Computed values

PBE gives a (001)-oriented surface of mattagamite (CoTe2) (9.8 Å thin film) a computed bandgap of 0.00 eV. Experimentally, bulk CoTe2 (Pnnm) has a band gap of 0 eV (a metal, no gap). PBE+D3(BJ) predicts that AlInGa2As4 (Pm) has a computed bandgap of 0.23 eV. WC predicts that a sheet of WMoSe4 (Pmmn) (3 layers) has a computed bandgap of 0.95 eV. Measurements on Mo0.5W0.5Se2 (monolayer, P63/mmc) find an optical gap of 1.57 eV (monolayer, 300 K, photoluminescence). HSE06 gives a (010)-oriented surface of marcasite-type OsP2 (Pnnm, orthorhombic) (8.8 Å thin film) a computed bandgap of 0.68 eV. In the lab, bulk OsP2 (Pnnm) shows an optical gap of 1.2 eV (ceramic, 298 K, approximate, sintered sample, diffuse reflectance). HSE06@PBE predicts that monoclinic ordered Si0.5Ge0.5 (C2/c, monoclinic) has a computed bandgap of 1.05 eV. When Si0.5Ge0.5 (alloy, amorphous) is measured, the optical gap is 1.43 eV (film, hydrogenated a-Si,Ge:H, about 50 at.% Ge, magnetron sputtered, Tauc plot). HSE06@PBE gives a (10-10)-oriented surface of AlN (5.4 Å thin film) a computed bandgap of 3.77 eV. As measured, bulk AlN (P63mc) has a band gap of 6.0 eV (direct). r2SCAN+D3(BJ) gives a sheet of MoSeTe (R3m) (4 layers) a computed bandgap of 0.00 eV. HSE06@PBE predicts that a two-dimensional (2D) nanosheet of tetragonal ZnI2 (P42/nmc, tetragonal) (layer count 1) has a computed bandgap of 3.80 eV. In the lab, bulk ZnI2 (I41/acd) shows a band gap of 4.75 eV. HSE06 predicts that orthorhombic SnSi3CGe3 (Amm2, orthorhombic) has a computed bandgap of 0.24 eV. HSEsol gives CaCdSn2O6 (R3) a computed bandgap of 3.15 eV. HSE06@PBE gives the (10-10) surface of LuF3 (P-3m1) (13.2 Å film) a computed bandgap of 9.91 eV. HSE06@PBE predicts that a two-dimensional (2D) nanosheet of monoclinic ZrSSe (C2/m, monoclinic) (2 ML) has a computed bandgap of 1.46 eV. Experimentally, ZrSSe (P-3m1) has a band gap of 1.46 eV (single crystal, n-type, approximate).